Simulation summary

ordered Mg0.2Zn0.8O [I4/mmm], (100) plane strained biaxially by -0.75%; r²SCAN (remark: doubtful: two programs disagree under PBEsol); theoretical bandgap energy 1.9 eV [measured: Mg0.2Zn0.8O (wurtzite, P63mc): band gap = 3.58 eV (film, 300 K, UV-Vis transmittance and reflectance)]
PtRb2H4 [I4/mmm]; r²SCAN; theoretical bandgap energy 2.9 eV
magnesium stannide [P63/mmc], constrained to the Mg2Ga lattice; r2SCAN+rVV10 (remark: doubtful); D(E) averaged from about 0.2 eV below to about 0.2 eV above EF 0.335 states/eV per atom
CH2As4 [Pm]; r2SCAN+D3(BJ) (remark: doubtful: so small a gap may close between the k-points); theoretical bandgap energy 0.0 eV
Al2CuSe3I [Cm]; TPSS (remark: doubtful: it includes the strain energy of another functional's geometry); formation energy -0.7 eV atom⁻¹
Tl2KNaBr4 [Cmmm]; LAK; alloy formation enthalpy from the Cmmm parent compounds NaTl3Br4 and NaK3Br4 12.77 meV/atom
CdMgSSe [R3m], +0.75% biaxial strain in the (0001) plane; PBEsol (remark: doubtful); static relative permittivity 9
Ni2LaSrN2 [P-4m2]; HSE06; net spin moment 0.2 Bohr magnetons per atom
HgAg2GeTe4 [I-42m]; PET-OMat-S (machine-learned potential); lowest optical phonon frequency at Γ (imaginary shown as negative) 23.89 cm-1
CdAuAgSiS4 [I-4]; AK13; direction-averaged hole mass mh (harmonic mean) 1.140 m_e
Na2CdZnF6 [Fm-3m]; HSE06; lowest optical phonon frequency at Γ (imaginary shown as negative) -137.4 cm-1
Ir3Mg [Imm2], 6 GPa; PET-OMat-S (machine-learned potential); lowest optical phonon frequency at Γ (imaginary shown as negative) 126.7 cm-1
Li2RbCsTe2 [P4mm]; LDA; direction-averaged hole mass mh (harmonic mean) 0.653 m_e
scandium dioxide [C2/m], uniaxial [100] strain of +3%; HSE06; lowest optical phonon frequency at Γ (imaginary shown as negative) 205.5 cm-1
MgNa2H4 [I4/mmm]; HSE06 (remark: doubtful); conduction-band effective mass 0.57 m_e
AuNb3Ta [Cm]; PBEsol; theoretical bandgap energy 0.0 eV